First-principles data

| Compound | Space group | Functional | Remark | Result | measured |
|---|---|---|---|---|---|
| Cu5Ge2S7 | C2 | DFT-PBE | - | density 4.37 g/cm^3; energy above the convex hull of competing phases -32 meV atom⁻¹; atomisation energy per atom 3.66 eV/atom; D(EF) 0.41 per eV per atom | - |
| Li3Co2VO6 | C2 | r²SCAN+U | - | mean atomic volume 8.9 Å^3/atom | - |
| LaScOSe2 | C2/m | r²SCAN+rVV10 | - | calculated bandgap energy 0.63 eV | - |
| Li2Fe3Ni9P7 | P-6 | DFT-r2SCAN | - | mean atomic volume 11.7 Å^3/atom | - |
| SrCaHf2O6 | Imm2 | PBE0 | - | net spin moment 0.00 μB/atom | - |
| RbSnBi | P63mc | DFT-HSE06 | - | mean atomic volume 41.3 Å^3/atom | - |
| PbBr2 | Cmce | DFT-PBE | - | net spin moment 0.00 μB/atom | - |
| Dy2PdPt3In2 | R3m | DFT-PBE | - | mean atomic volume 19.7 Å^3/atom | - |
| Ca2VO4 | Cmce | DFT-r2SCAN | - | mean atomic volume 11.8 Å^3/atom | - |
| PbPdBr6 | P42/m | DFT-HSE06 | - | calculated minimum direct band gap 1.70 eV | - |
| AgRuF6 | P42/mcm | DFT-r2SCAN | - | mean atomic volume 13.8 Å^3/atom | - |
| NaFe3TiO7 | C2 | r²SCAN+U | - | mean atomic volume 13.2 Å^3/atom | - |
| LaBi3Fe4O12 | R3 | r²SCAN+U | - | largest atomic magnetic moment 3.93 μ_B; μ0M 0.00 T; min(E_non-FM) − EFM -221 meV per magnetic atom | - |
| Tl2AgSbTe4 | I-42m | r²SCAN+rVV10 | - | density 7.49 g/cm^3; atomisation energy per atom 2.74 eV/atom; D(EF) 0.018 per eV per atom | - |
| LiNi2FeO4 | I-4m2 | r²SCAN+U | - | largest atomic magnetic moment 3.91 μ_B; μ0M 0.00 T; min(E_non-FM) − EFM -131 meV per magnetic atom | - |
| Cs10Cu9Br6Cl14 | P-1 | DFT-r2SCAN | the magnetic order is undecided | largest atomic magnetic moment 0.31 μ_B; μ0M 0.00 T; min(E_non-FM) − EFM -1 meV per magnetic atom | - |
| Re6BeB2 | P6222 | DFT-r2SCAN | - | density 18.16 g/cm^3; energy above the convex hull of competing phases 5 meV atom⁻¹; atomisation energy per atom 7.10 eV/atom; D(EF) 0.42 per eV per atom | - |
| Cr2SiO7 | P1 | r²SCAN+U | - | mean atomic volume 12.0 Å^3/atom | - |
| Sr3MgPbSn | Pmc21 | DFT-HSE06 | - | net spin moment 0.00 μB/atom | - |
| HfTiMn4Rh6 | C2/m | DFT-r2SCAN | - | largest atomic magnetic moment 3.95 μ_B; μ0M 1.21 T; unsigned degree of spin polarisation at EF 57 %; min(E_non-FM) − EFM 34 meV per magnetic atom | - |
| KFe(SeO4)2 | C2/m | r²SCAN+U | - | calculated minimum direct band gap 2.74 eV | - |
| CrSI | P21/m | r²SCAN+rVV10 | - | net spin moment 1.00 μB/atom | - |
| SrAgPb | P63/mmc | DFT-r2SCAN | - | E_form -0.45 eV/atom | - |
| YMnPO | P4/nmm | DFT-r2SCAN | - | net spin moment 0.00 μB/atom | - |
| MgGa2Se4 | Pc | r²SCAN+D3 | - | net spin moment 0.00 μB/atom | - |
| γ-MgAgSb | - | r²SCAN+rVV10 | - | mean atomic volume 22.7 Å^3/atom | MgAgSb (I-4c2): volume 22.27 Å³/atom (diffraction) |
| CsCoO2 | P21 | r²SCAN+U | - | mean atomic volume 18.1 Å^3/atom | - |
| double perovskite Ba2NiMoO6 | Fm-3m | DFT-HSE06 | - | calculated minimum direct band gap 3.88 eV; density 6.71 g/cm^3 | - |
| MnO | I-4m2 | DFT-PBE | - | mean atomic volume 12.7 Å^3/atom | MnO (Fm-3m): volume 10.98 Å³/atom (diffraction) |
| FeMoCl6 | P2 | r²SCAN+U+rVV10 | - | largest atomic magnetic moment 4.03 μ_B; μ0M 0.13 T; min(E_non-FM) − EFM -77.6 meV per magnetic atom | - |
| Hg5Ga2Br8 | P-1 | r²SCAN+rVV10 | - | E_form -0.64 eV/atom | - |
| Na3FeSnS5 | C222 | DFT-r2SCAN | - | calculated bandgap energy 0.86 eV | - |